Calculated properties

According to r²SCAN, rhombohedral Al9BaSr4 (space group R-3m, No. 166) has a Bader partial charge averaged over Ba sites of 1.14 e, a Bader partial charge averaged over Sr sites of 1.23 e and a Bader partial charge averaged over Al sites of -0.67 e.

According to r²SCAN, monoclinic CaCuO5Te (space group C2/c, No. 15) has a CBM effective mass of 5.80 m0.

According to r2SCAN+rVV10, monoclinic C2H5ClCuO4 (space group P21/c, No. 14) has a mh* along c of 1.8 m0, an effective hole mass mh along the reciprocal axis a* of 17 m0 and a hole effective mass along the b axis of 48 m0.

According to r2SCAN shifted to the HSE06 gap, Na3In(PO4)2 (space group C2/m) has a long-wavelength refractive index of 1.61, a high-frequency relative permittivity of 2.60, a RI at 589 nm of 1.63, an optical birefringence (λ → ∞) of 0.019, a double refraction for 589 nm light of 0.020 and an Abbe number (νd) of 67.

According to r²SCAN, monoclinic Au2Pd3 (space group P21/m, No. 11) has an enthalpy of formation of -0.1 eV per atom.

At the HSE level, rhombohedral NpRh3S8Tl3 (space group R-3m, No. 166) shows a calculated smallest direct band-gap energy Eg,dir of 0.40 eV.

According to r²SCAN, rhombohedral La2Rh3Si (space group R-3m, No. 166) has an imaginary part of the dielectric constant due to interband transitions at 0.5 eV of 39, an imaginary part of the dielectric constant due to interband transitions at 0.75 eV of 35, an imaginary part of the dielectric constant due to interband transitions at 1 eV of 38, an imaginary part of the dielectric constant due to interband transitions at 1.25 eV of 30, an imaginary part of the dielectric constant due to interband transitions at 1.5 eV of 26 and an imaginary part of the dielectric constant due to interband transitions at 2 eV of 22.

According to r²SCAN, IrO2 (space group P42/mnm) (remark: metallic, and in good metals electrons carry most of the heat) has a κe (Wiedemann–Franz, 300 K) of 85 W m⁻¹ K⁻¹, a B/G of 2.75, a speed of sound (longitudinal) of 6.16 km/s, a transverse speed of sound of 3.05 km/s, a vm of 3.42 km/s, a Debye temperature TD of 464 K and a minimum lattice thermal conductivity of 1.4 W m⁻¹ K⁻¹.

According to r2SCAN+rVV10, monoclinic LiPa2Se6Tl3 (space group C2/m, No. 12) has an average volume per atom of 29 A^3/atom.

According to r²SCAN, Rb2Li2GeO4 (space group P-1) has a 44 component of the elastic stiffness tensor in Voigt notation of 27.8 GPa, a 55 component of the elastic stiffness tensor in Voigt notation of 26.0 GPa, a 66 component of the elastic stiffness tensor in Voigt notation of 19.5 GPa, a 14 component of the elastic stiffness tensor in Voigt notation of -3.8 GPa, a 15 component of the elastic stiffness tensor in Voigt notation of 5.3 GPa and a 16 component of the elastic stiffness tensor in Voigt notation of -2.7 GPa.

According to r2SCAN+U+rVV10, trigonal HgMnO8Tc2 (space group P-3m1, No. 164) has a hole effective mass in the ab plane of 9.5 m0 and a mh* along c of 4.9 m0.

In experiments on PbZr0.5Ti0.5O3 (alloy, P4mm), the refractive index is 2.54 (film, ellipsometry at 633 nm). In experiments on PbZr0.5Ti0.5O3 (perovskite, P4mm), the electronic permittivity is 5.64 (film, spectroscopic ellipsometry). According to r2SCAN shifted to the HSE06 gap, tetragonal Pb2ZrTiO6 (PZT 50/50) (space group P4mm, No. 99) has a long-wavelength refractive index of 2.36, a high-frequency relative permittivity of 5.58, a RI at 589 nm of 2.45, an optical birefringence (λ → ∞) of 0.003, a double refraction for 589 nm light of 0.008 and an Abbe number (νd) of 21.

At the r2SCAN+U level, rhombohedral MnTiO3 (manganese titanate) (space group R-3c, No. 167) shows an unsigned quadrupole coupling constant (QCC) of Ti of 2.70 MHz, a highest zero-field quadrupole resonance frequency of the Ti nuclei of 0.577 MHz, a principal component of the electric field gradient at the oxygen site of -1.38 ×10²¹ V/m², an O-site field-gradient asymmetry parameter of 0.69, an unsigned quadrupole coupling constant (QCC) of O of 0.853 MHz and a highest zero-field quadrupole resonance frequency of the O nuclei of 0.237 MHz.

According to r2SCAN+U, orthorhombic ClF6Pu2 (space group Immm, No. 71) has an imaginary part of the dielectric constant due to interband transitions at 3 eV of 0.25 and an imaginary part of the dielectric constant due to interband transitions at 5 eV of 0.59.

At the r2SCAN+rVV10 level, rhombohedral SSe3Te4Y8 (space group R-3m, No. 166) shows a worst-axis ρ0λ of 90.3 ×10⁻¹⁶ Ω m².

At the r²SCAN level, tetragonal Ir2Sb2Sr (space group P4/nmm, No. 129) shows an enthalpy of formation of -0.6 eV per atom.

At the r2SCAN+U level, monoclinic MgNi2O4 (space group Cm, No. 8) shows a modulus of elasticity in shear of 67.0 GPa, a modulus of elasticity of 179 GPa, a Poisson's ratio of 0.33, a mass density of 4.94 g/cm^3, a bulk modulus of 178 GPa and an A^U of 0.82.

According to r²SCAN, NiIr3 (space group I4/mmm) has a logarithmic derivative of the magnetic moment with respect to volume of 3.30 and a bulk modulus of 328 GPa.

At the r²SCAN level, cubic F6GaKTl2 (space group Fm-3m, No. 225) shows an average volume per atom of 17 A^3/atom.

At the r²SCAN level, rhombohedral GaMg2Pt3 (space group R-3m, No. 166) shows an electronic density of states at the Fermi level N(EF) of 0.23 per eV per atom.

According to r2SCAN+rVV10, Na2Po5 (space group C2/m) has a Bader partial charge averaged over Na sites of 0.86 e and a Bader partial charge averaged over Po sites of -0.34 e.

According to r²SCAN, NaCuPO4 (space group P212121) has a 44 component of the elastic stiffness tensor in Voigt notation of 36.1 GPa, a 55 component of the elastic stiffness tensor in Voigt notation of 41.1 GPa and a 66 component of the elastic stiffness tensor in Voigt notation of 40.3 GPa.

According to r²SCAN, rhombohedral MgPt4Ti2Zn (space group R-3m, No. 166) has a mean Mg Bader volume of 5.0 Å³, a mean Ti Bader volume of 9.2 Å³, a mean Pt Bader volume of 22.0 Å³ and a mean Zn Bader volume of 10.9 Å³.

At the r2SCAN+rVV10 level, monoclinic TcO3F (pertechnetyl fluoride) (space group P21/c, No. 14) shows a CBM effective mass of 4.70 m0.